First-principles data

Q: What does r2SCANh give for spinel trinickel tetrasulfide?
A: The atomic volume is 15.6 Å³ per atom.
Measurements on it find a volume of 15.10 Å³/atom (diffraction).

Q: What does r2SCAN+D4 give for L12 Fe3Pt in #221?
A: The atomic volume is 13.0 Å³ per atom.
When it is measured, the volume is 12.97 Å³/atom (diffraction).

Task: estimate the DFT (r2SCAN) result for C40 chromium disilicide in #180.
Answer: atomic volume 11.6 Å³ per atom
Experimentally, it has a volume of 12.02 Å³/atom (diffraction).

Task: estimate the DFT-PBE result for hexagonal sodium antimonide in #194.
Answer: atomic volume 29.8 Å³ per atom
Measurements on it find a volume of 29.48 Å³/atom (diffraction).

Q: What does HSE06+D3 give for ZnSeO3 in Pbca?
A: The atomic volume is 13.2 Å³ per atom.
Experiment gives it a volume of 13.40 Å³/atom (diffraction).

Q: What does PBEsol, at 300 K with vibrations, on the crystal relaxed again in that give for NaCl-type potassium iodide?
A: The atomic volume is 44.7 Å³ per atom.
Experiment gives KI (Fm-3m) a volume of 44.09 Å³/atom (diffraction).

Q: What does DFT-PBE give for antifluorite beryllium carbide?
A: The atomic volume is 6.8 Å³ per atom.
Measurements on it find a volume of 6.77 Å³/atom (diffraction).

Q: What does vdW-DF2 give for A15 Nb3Pb?
A: The atomic volume is 20.8 Å³ per atom.
In the lab, Nb3Pb (Pm-3n) shows a volume of 18.96 Å³/atom (diffraction).

Task: estimate the vdW-DF3-opt2 result for iron(II) bromide in #164.
Answer: atomic volume 23.8 Å³ per atom
When FeBr2 (P-3m1) is measured, the volume is 25.63 Å³/atom (293 K, diffraction).

Task: estimate the PBE+D3 result for Cu6Sn5 in C2/c.
Answer: atomic volume 17.5 Å³ per atom
Measurements on Cu6Sn5 (C2/c) find a volume of 17.78 Å³/atom (diffraction).

Task: estimate the DFT (r2SCAN) result for hexagonal niobium diboride.
Answer: atomic volume 9.2 Å³ per atom

Q: What does r2SCANh give for hexagonal diiron phosphide?
A: The atomic volume is 11.9 Å³ per atom.
In the lab, it shows a volume of 11.42 Å³/atom (85 K, diffraction).